Computed values

SevenNet-l3i5 (machine-learned potential) gives monoclinic IrAgCu4 (No. 6) a bulk modulus of 160 GPa. Experimentally, Nb2O5 (C2/c) has a volume of 11.91 Å³/atom (diffraction). PET-OMat-S+D3(BJ) (machine-learned potential) gives B-Nb2O5 (No. 15) a volume of 12.4 Å³/atom. MACE-MPA-0+D3(BJ) (machine-learned potential) gives rhombohedral Ge3Si3N8 (No. 146) (biaxially strained by -3% in the (0001) plane) an energy relative to the unstrained cell of 30.02 meV/atom and a mean in-plane stress, positive in tension of -15.57 GPa. DFT (PBEsol) predicts that C15 CaIr2 has a density of states within about 0.2 eV of the Fermi level of 1.008 states/eV per atom. DFT (PBEsol) gives cubic KMnH3 (No. 221) (remark: doubtful) a hole mass (harmonic mean over directions) of 0.715 m_e. DFT (PBE) predicts that monoclinic Ta2TiVC4 (No. 12) (uniaxial strain ε = -2.4% along [010]) has a volume of 10.3 Å³/atom. DFT-LDA predicts that PbAl2SnO6 (P4/mmm) (on the lattice of PbTi2SnO6) has a density of states within about 0.2 eV of the Fermi level of 0.352 states/eV per atom. rigid-ion Morse (force field) gives rhombohedral Al2O3 (No. 160) a lowest optical phonon at the zone centre (negative if imaginary) of 200.0 cm⁻¹.